DFT results

1. orthorhombic AsBi$_3$Nb$_3$Ta (Pmm2, No. 25), -2.4% [010] uniaxial strain: HISS volume 20.9 Å³ per atom
2. rhombohedral CGe$_2$Si$_2$ (R3m, No. 160): PET-OMAD-S (machine-learned potential) volume 16.6 Å³ per atom
3. rock-salt titanium carbide (Fm-3m, No. 225), +1% [111] uniaxial strain: PBEsol volume 9.9 Å³ per atom [observed: unstrained TiC (Fm-3m): volume 10.13 Å³/atom (diffraction)]
4. cubic strontium hexafluorozirconate (SrZrF$_6$) (Fm-3m, No. 225): r2SCAN0 volume 21.6 Å³ per atom